HSE predicts that InNiZn2 (space group P6_3/mmc) has a DOS near E_F (about ±0.2 eV) of 0.216 states/eV per atom.

SevenNet-0 (machine-learned potential) predicts that LaAlRu2O6 (space group R3) (remark: without LO-TO splitting) has a highest-frequency Γ mode without LO–TO splitting of 608 cm-1.

GGA-PBEsol predicts that a two-dimensional structure of AmBrO has a lowest optical phonon frequency at Γ (imaginary shown as negative) of 64.49 cm-1.

r²SCAN gives UCo2Ni2In (space group C2221) a DOS near E_F (about ±0.4 eV) of 0.988 states/eV per atom and an energy difference ΔE with respect to the Imm2 ordered configuration of -6.092 meV/atom.

GGA-PBEsol predicts that Mn3Sn (space group Fm-3m) (remark: not the ground state) has an atomic volume of 14 Å^3/atom. In experiments on Mn3Sn (P63/mmc), the volume is 15.77 Å³/atom (diffraction).

GW (G₀W₀@PBEsol) gives hexagonal Li3Sb (space group P6_3/mmc) a calculated minimum direct band gap of 2.605 eV. When Li3Sb (Fm-3m) is measured, the smallest direct gap is 3.1 eV (film, optical).

LAK gives GaBr2 (space group C2/m) (at 6 GPa) a harmonic average of the effective mass of holes over crystal directions of 0.689 mₑ and a median of the optical transition energies of 7.596 eV.

r²SCAN gives AuH (space group P6_3mc) (remark: doubtful) an atomic volume of 13 Å^3/atom.

MACE-MPA-0 (machine-learned potential) predicts that CuIn2S4Ti (space group Amm2) has a lowest optical phonon frequency at Γ (imaginary shown as negative) of 27.71 cm-1.

optB86b-vdW predicts that YLuCr2O8 (space group I-4m2) (spins alternating (001) planes) has a DOS near E_F (about ±0.4 eV) of 0.443 states/eV per atom and a maximum site-projected spin moment of 0.812 Bohr magnetons.

r²SCAN+rVV10 gives Cl6CuKMn (space group P312) an atomic volume of 25 Å^3/atom.

r²SCAN predicts that HfLa6Sc2 (space group C2/m) (C2/m order with 67% unlike pairs) (remark: doubtful: it includes the strain energy of another functional's geometry) has an energy difference ΔE with respect to the Immm ordered configuration of 3.868 meV/atom.

GGA-PBEsol predicts that AgBaGaMg (space group R3m) (+2.4% uniaxial strain along [0001]) (remark: doubtful) has an E(ε) − E(0) of 2.143 meV/atom.

HSE gives RuCuAl2 (space group P4/mmm) a calculated band gap of 0.0 eV.

SOGGA predicts that SrGeH6 (space group R-3m) has a lowest optical phonon frequency at Γ (imaginary shown as negative) of -238.2 cm-1.

PET-OMat-S (machine-learned potential) gives Pb2S3Sn2Te (space group Pmm2) (-3.6% uniaxial strain along [100]) an E(ε) − E(0) of 4.800 meV/atom and a uniaxial stress (+ tensile, − compressive) of -1.474 GPa.